Computed values

Ba2 La1 Nb1 O6 (space group P4/mmm, #123) was studied in r2SCAN meta-GGA, where its cell volume per atom equals 16.7 Å³/atom. Experiment gives Ba2 La1 Nb1 O6 (C2/m) a volume of 16.10 Å³/atom (diffraction).
Within MACE-MPA-0 (machine-learned potential), Nb1 O4 Ta1 (space group Cmmm, #65) is found to have a cell volume per atom of 12.1 Å³/atom.
Pb2HfTiO6 (space group P4mm) was studied in DFT (PBE), where its cell volume per atom equals 13.9 Å³/atom.
Within PET-OMAD-S (machine-learned potential), Ca2 Li1 O6 Os1 (space group Fm-3m, #225) (at 3 gigapascals) is found to have a cell volume per atom of 10.7 Å³/atom.
Within DFT (PBEsol), hcp Cd (space group P63/mmc) is found to have a cell volume per atom of 20.7 Å³/atom. Measurements on it find a volume of 21.59 Å³/atom (diffraction).
Ge4 Ru3 Si1 (space group P3m1, #156) (-0.75% equibiaxial strain in (0001)) was studied in DFT (PBEsol), where its cell volume per atom equals 17.3 Å³/atom.
Within PET-OMAD-S+D3(BJ) (machine-learned potential), Ga1 In3 Se4 (space group P3m1, #156) is found to have a cell volume per atom of 26.3 Å³/atom.
Within DFT (PBE), B2 Co5 Ta3 (space group P4/mbm, #127) is found to have a cell volume per atom of 11.5 Å³/atom.
Sn2SrTi3O9 (space group Cmmm) (at 4 GPa) was studied in r2SCAN meta-GGA, where its cell volume per atom equals 11.8 Å³/atom.
Within DFT (PBE), CsRbCl8 (space group Pc) (+1.5% biaxial strain in the (100) plane) (remark: doubtful) is found to have a cell volume per atom of 34.4 Å³/atom.
S1 Se1 Sn3 Te1 (space group I4mm, #107) was studied in DFT (PBEsol), where its cell volume per atom equals 27.4 Å³/atom.
Within DFT (PBEsol), Ag1 Co1 Cu1 Pd1 (space group P3m1, #156) (+2.4% equibiaxial strain in (0001)) is found to have a cell volume per atom of 15.2 Å³/atom.
Within PET-OMat-S (machine-learned potential), Co1 Fe1 (space group R-3m, #166) is found to have a cell volume per atom of 11.3 Å³/atom. When Co1 Fe1 (Pm-3m) is measured, the volume is 11.66 Å³/atom (diffraction).
NbWMoSi6 (space group Fmm2) (+2.4% biaxial strain in the (001) plane) was studied in r2SCAN meta-GGA, where its cell volume per atom equals 14.3 Å³/atom.
Co2 O1 S1 Sb2 (space group Pm, #6) (+0.75% equibiaxial strain in (010)) was studied in DFT (PBE), where its cell volume per atom equals 16.1 Å³/atom.
Ge1 N2 Sn1 (space group I-42d, #122) was studied in DFT (PBEsol), where its cell volume per atom equals 14.2 Å³/atom.